Calculated properties

| Formula | Space group | System | Theory | Remark | Result | measured |
|---|---|---|---|---|---|---|
| FeCu4ZnAl2 | P4/mmm | - | r2SCAN with spin–orbit coupling | - | orbital moment μ_L of Fe for spins parallel to the c axis 0.036 μB; μ_orb of Fe (spins ∥ a) 0.051 μB | - |
| BaTi2F10 | C2/c | Nb-for-Ti substitution (Nb_{Ti}), in the growth that favours it most | r2SCAN with HSE06 band edges | further charges may be stable | defect formation energy at mid-gap -2.04 eV | - |
| NH4FeBP2O8(OH) | P21/c | - | r2SCAN with spin–orbit coupling | - | MCA constant 0.019 MJ/m³; MAE 0.022 meV per magnetic atom | - |
| K3Sc2NpSe6 | C2/m | - | r2SCAN+rVV10 | - | cohesive energy of the solid 4.54 eV per atom; D_calc 4.66 g/cm^3 | - |
| K3Bi3NpS8 | R-3m | - | r2SCAN+rVV10 | - | electron occupation of the 5f subshell per neptunium atom 3.9; centre of gravity of the occupied Np 5f states with respect to the top of the valence band -0.71 eV; electron occupation of the 3p subshell per sulfur atom 4.8; centre of gravity of the occupied S 3p states with respect to the top of the valence band -2.13 eV | - |
| BiFe2Cl8 | C2/m | - | r2SCAN+U+rVV10 shifted to the HSE06 gap | - | n_∞ 3.93; direct absorption onset at α = 10 μm⁻¹ 0.28 eV; photovoltaic efficiency limit of a 0.5 μm film from direct optical transitions 0.2 % | - |
| Nb3Cr2Ru | P4/mmm | - | r²SCAN | - | mean spins by Hirshfeld partitioning (Cr) 0.76 μB | - |
| α-yttrium fluorosulfide | - | vacancy on the S sublattice (V_{S}) | DD-RSH-CAM | further charges may be stable | (2+/1+) level relative to the valence band maximum 2.48 eV; (2+/1+) level's depth below the conduction band minimum 0.29 eV | - |
| LiBaAgGeS4 | I-4 | - | r²SCAN | - | square root of the c-axis mean-square displacement (MSD) of Li at 298 K 0.178 Å; u_rms,⊥c(Li, 298 K) 0.134 Å; square root of the c-axis mean-square displacement (MSD) of Ag at 298 K 0.218 Å; u_rms,⊥c(Ag, 298 K) 0.139 Å; square root of the c-axis mean-square displacement (MSD) of Ba at 298 K 0.102 Å; u_rms,⊥c(Ba, 298 K) 0.108 Å | - |
| AcPtAl4Si2 | P4/mmm | - | r²SCAN | - | V_zz(Pt) 7.96 ×10²¹ V/m²; asymmetry parameter η of the Pt EFG tensor 0.00 | - |
| full-Heusler Ru2TiGe | - | electrons | HSE06 with spin–orbit coupling | - | thermopower S with 1e+18 carriers/cm³ at 300 K -506 uV/K; thermopower S with 1e+19 carriers/cm³ at 300 K -311 uV/K; thermopower S with 1e+20 carriers/cm³ at 300 K -149 uV/K; thermopower S with 1e+21 carriers/cm³ at 300 K -118 uV/K | - |
| Ba2Bi | Pnma | - | r2SCAN+rVV10 | - | cohesive energy of the solid 3.33 eV per atom | - |
| alpha-GeTe | R3m | - | HSE06 with spin–orbit coupling | - | σ/τ (undoped, 300 K) 3.6e-05 ×10¹⁸ per Ω m s; σ/τ (undoped, 600 K) 0.035 ×10¹⁸ per Ω m s; σ/τ (undoped, 900 K) 0.51 ×10¹⁸ per Ω m s | - |
| spinel zinc ferrite | Fd-3m | - | r2SCANh | - | E_form -1.78 eV per atom | formation enthalpy = -1188 kJ/mol (298.15 K, assessed experimental thermochemistry) |
| CuP2 (copper diphosphide) | P21/c | on the r2SCAN structure | G0W0@HSE06 | - | computed lowest direct bandgap 1.66 eV | - |
| NbMn | Pm-3m | - | r²SCAN | - | hull distance 62 meV per atom | - |
| BaCaAl4O8 | Imm2 | - | r²SCAN | signs depend on the cell's orientation | frequency-doubling coefficient d33 -0.53 pm/V; frequency-doubling coefficient d32 0.48 pm/V; frequency-doubling coefficient d31 0.42 pm/V | - |
| Fm-3m LaBi(100) on I41md NbP(001) | - | - | r2SCAN+rVV10 | the work of separation and contact potential missed their lab checks | work of interfacial separation 1.27 J m⁻²; work function of LaBi minus that of NbP -0.76 eV | - |
| MgH2 (101)/NbBO4 (110) stack | - | - | r2SCAN+rVV10 | - | interface dipole (ID) -2.04 eV | - |
| Rb2ThF6 | P-62m | La-for-Th substitution (La_{Th}) | r2SCAN with HSE06 band edges | - | (1+/0) level relative to the valence band maximum 0.53 eV | - |
| VFe2Ni6 | C2/m | - | r2SCAN with spin–orbit coupling | - | Fe orbital moment for magnetization along the b axis 0.051 μB; m_L(V) with the spin axis along [1 0 0.32] -0.014 μB; m_L(Fe) with the spin axis along [1 0 0.32] 0.052 μB | - |
| amorphous Si61Bi26Ga13 oxide | - | - | r²SCAN | a learned potential made the glass | dielectric constant κ (static) 9.053 | - |
| RbLaW2O8 (rubidium lanthanum tungstate) | C2/m | W-on-La antisite defect (W_{La}) | r2SCAN with HSE06 band edges | - | zero-phonon energy for hole capture at a centre of charge +2 3.06 eV; reorganization energy for hole capture by the q = +2 defect 0.99 eV; mean phonon energy ħω for hole capture at q = +2 75 meV; lower limit of the Huang-Rhys parameter for hole capture at q = +2 13.2; classical nonradiative hole-trapping barrier (defect charge +2 before capture) 1.08 eV; PL band maximum ħω_max for radiative capture of a VBM hole in charge state +2 2.07 eV | - |
| Y3Pt2AgIn3 | P-62m | - | r²SCAN | - | V_zz(Pt) 41.0 ×10²¹ V/m²; asymmetry parameter η of the Pt EFG tensor 0.00 | - |